1. Ni5Zn2Si [I4/mmm]: r2SCAN bulk modulus B_0 195 GPa
2. triclinic La₂TaNb(PO₄)₄(SO₄)₂ [P1]: HSEsol formation enthalpy -2.55 eV/atom
3. rhombohedral magnesium zirconate (MgZrO₃) [R-3], (0001)-oriented surface: r2SCAN+rVV10 (remark: about 1.3 eV more on a face of like energy) ionization potential (semilocal DFT) 6.06 eV, semilocal electron affinity χ = E_vac − E_C 0.98 eV
4. triclinic YMnW₂O₈ [P-1]: r2SCAN+U net spin moment 0.00 μB/atom
5. MnZnAs [P21/m]: r2SCAN calculated band gap 0.00 eV
6. orthorhombic Rb₂ZnO₂ [Ibam]: r2SCAN+rVV10 formation enthalpy -1.47 eV/atom
7. Au10In3 [P63/m]: r2SCAN formation enthalpy -0.13 eV/atom
8. ScHf3Si4 [Pmm2], (111) surface: r2SCAN surface formation energy 1.56 J/m^2
9. hexagonal Ca₅Bi₃O (11-22) surface [P6₃/mcm]: r2SCAN surface formation energy 0.47 J/m^2
10. orthorhombic Sc₂HfN₃ [Immm]: r2SCAN γ (most stable face and termination) 1.53 J/m^2, electron work function for the energetically most favorable surface orientation and termination 1.96 eV
11. monoclinic La₂Rh₂In (010) surface [C2/c]: r2SCAN surface formation energy 0.89 J/m^2
12. tetragonal Si₂BAs (101) surface [I-42d]: r2SCAN+rVV10 (remark: may be polar) surface formation energy 1.61 J/m^2
13. tetragonal Ag₂CdGeSe₄ [I-4]: r2SCAN+rVV10 mean atomic volume 26.1 Å3/atom
14. tetragonal zinc thioaluminate (ZnAl₂S₄) [I-4]: r2SCAN ion-clamped dielectric constant (r²SCAN) 4.73
15. triclinic Ni₈InB₁₅O₃₂ [P1]: r2SCAN+U calculated SOC-corrected band gap 3.51 eV
16. Zr3O [P6322]: r2SCAN elongation of the Wulff polyhedron 1.06, equilibrium morphology flatness 1, mean surface energy of the equilibrium morphology 1.824 J/m^2, formation energy of a 5 nm nanoparticle -1.256 eV/atom, Wulff shape sphericity Ψ 0.95
17. MgTeO4 [Cmcm]: HSE06 calculated band gap 3.60 eV
18. ThMn12-type titanium beryllide: r2SCAN bulk modulus B_0 129 GPa; vs expt.: bulk modulus 136 GPa (ceramic, ultrasonic velocity)
19. antiperovskite Co₃PdN (310) surface: r2SCAN surface formation energy 2.06 J/m^2
20. Cu3Au4 [I4/mmm], (105) surface: r2SCAN surface formation energy 1.14 J/m^2
21. triclinic PbCuF₆ [P-1], face: (1 0 -1): r2SCAN+rVV10 surface energy of the most stable (10−1) termination 0.39 J/m^2
22. CuAu-ordered copper indium diselenide: r2SCAN formation enthalpy -0.56 eV/atom; vs expt.: CuInSe2 (I-42d): formation enthalpy -200 kJ/mol
23. hexagonal Ru₂B₃ [P6₃/mmc]: LDA mean atomic volume 9.1 Å3/atom; vs expt.: volume 9.36 Å³/atom (diffraction)
24. monoclinic Cu₂SnSe₂S (13-1) surface [Cc]: r2SCAN+rVV10 surface formation energy 0.47 J/m^2